We ran PBEsol on monoclinic AgGaSSe (Pm, #6) and found that its b is 3.771 Å, its lattice constant c is 10.34 Å, its calculated density is 6.379 g cm⁻³ and its interaxial angle β in the conventional cell is 90.22 degrees. We ran r2SCAN on Ge2STe (Cm) (-2% biaxial strain in the (001) plane) and found that its b is 3.922 Å, its lattice constant c is 13.53 Å, its calculated density is 5.226 g cm⁻³, its mean nearest-neighbour (NN) spacing is 2.591 Å, its min. Te–1NN distance is 2.774 Å and its distance from Te to its farthest first-shell neighbor is 3.244 Å. When orthorhombic WMoO4 (Cmmm, #65) (at 8 GPa) is calculated with PBEsol (remark: doubtful), the b is 6.928 Å. We ran PBEsol on orthorhombic Ga (Cmce, #64) (-1% biaxial strain in the (100) plane) and found that its b is 7.556 Å and its lattice constant c is 4.432 Å. Experiment gives Ga (Cmce) a = 4.523, b = 7.661, c = 4.524 Å (diffraction, on the paper's own axes). When orthorhombic AlB3N4 (Amm2, #38) is calculated with rVV10 (remark: doubtful), the b is 13.09 Å. When a 2D form of Ge2SSe (+2% uniaxial strain in its plane, at right angles to a shortest lattice vector) is calculated with PBEsol (remark: doubtful), the b is 4.151 Å. When monoclinic Y2Cl3 (C2/m, #12) (+1.2% biaxial strain in the (001) plane) is calculated with PBE, the b is 3.891 Å, the calculated density is 3.424 g cm⁻³, the mean nearest-neighbour (NN) spacing is 2.739 Å, the min. Cl–1NN distance is 2.711 Å, the distance from Cl to its farthest first-shell neighbor is 2.829 Å and the strain along the (001) plane normal is -0.524 %. In experiments on Y2Cl3 (C2/m), a = 15.144, b = 3.825, c = 10.077 Å (powder, Guinier X-ray diffraction, on the paper's own axes). We ran PBE+D3(BJ) on orthorhombic MoCTe (Cmc2_1, #36) (remark: doubtful) and found that its b is 14.02 Å. When monoclinic NbPtSe2Te2 (P2/m, #10) is calculated with PBE, the b is 3.705 Å, the lattice constant c is 6.586 Å, the calculated density is 7.251 g cm⁻³, the mean nearest-neighbour (NN) spacing is 2.624 Å and the interaxial angle β in the conventional cell is 92.09 degrees. We ran r2SCAN on a 2D form of ScTeCl (+1% uniaxial strain along a shortest lattice vector) (remark: doubtful) and found that its b is 6.165 Å. When monoclinic SbAsF6 (Pm, #6) is calculated with PBE+D3(BJ), the b is 7.218 Å, the lattice constant c is 4.493 Å, the calculated density is 3.865 g cm⁻³, the mean nearest-neighbour (NN) spacing is 1.881 Å, the interaxial angle β in the conventional cell is 111.9 degrees and the min. F–1NN distance is 1.784 Å. We ran PBEsol on orthorhombic CuAsF4 (Cmmm, #65) (at 8 GPa) and found that its b is 6.513 Å, its lattice constant c is 3.385 Å, its calculated density is 4.855 g cm⁻³, its mean nearest-neighbour (NN) spacing is 2.004 Å and its mean distance d_avg of the 6 nearest atoms from the As site is 2.080 Å. When triclinic Se5S (P1, #1) (+1% uniaxial strain along [001]) is calculated with r2SCAN+D3(BJ), the b is 6.495 Å, the lattice constant c is 6.631 Å, the calculated density is 4.402 g cm⁻³, the mean nearest-neighbour (NN) spacing is 2.303 Å, the min. S–1NN distance is 2.230 Å and the distance from S to its farthest first-shell neighbor is 2.234 Å. We ran PBEsol on Fe4Co3Ni (Cmmm) (remark: doubtful) and found that its b is 7.812 Å, its lattice constant c is 3.906 Å and its distance from Fe to its farthest first-shell neighbor is 2.972 Å. When lithium formate monohydrate (LiCH3O3) is calculated with r2SCAN+D3(BJ) (remark: doubtful), the b is 6.235 Å. In the lab, it shows a = 9.974, b = 6.41, c = 4.833 Å (single crystal, 110 K, high-resolution single-crystal X-ray diffraction, on the paper's own axes). When Ba2Ru2N3F3 (Fmm2) is calculated with PBE (remark: doubtful), the b is 13.90 Å.